Calculations on BFe<sub>2</sub>O<sub>4</sub> warwickite [P2<sub>1</sub>/c] with r²SCAN+U yield a computed band-gap energy of 0.94 eV.
Calculations on Sr3TaAs3O [Pnma] with DFT (r2SCAN) yield a computed band-gap energy of 1.58 eV.
Calculations on trigonal CdSb<sub>4</sub>Te<sub>7</sub> [P-3m1] with hybrid DFT (HSE06) yield a computed band-gap energy of 0.53 eV.
With DD-r²SCANH, we obtain for monoclinic K<sub>2</sub>O<sub>9</sub>Ti<sub>4</sub> [C2/m] a computed band-gap energy of 5.80 eV. As measured, it has a band gap of 3.54 eV (optical absorption edge).
With DD-RSH-CAM with spin-orbit coupling, we obtain for CuAu-type As<sub>2</sub>GaIn a computed band-gap energy of 0.80 eV. In experiments on Ga0.5In0.5As (alloy, F-43m), the band gap is 0.81 eV.
Calculations on monoclinic KSe<sub>3</sub>SiTl [C2/m] with G0W0 with spin-orbit coupling yield a computed band-gap energy of 3.09 eV.
With hybrid DFT (HSE06), we obtain for Cu2SiTe3 [Cc] a computed band-gap energy of 0.88 eV.
With hybrid DFT (HSE06), we obtain for orthorhombic Ba<sub>5</sub>Ga<sub>6</sub>O<sub>14</sub> [Cmc2<sub>1</sub>] a computed band-gap energy of 4.57 eV.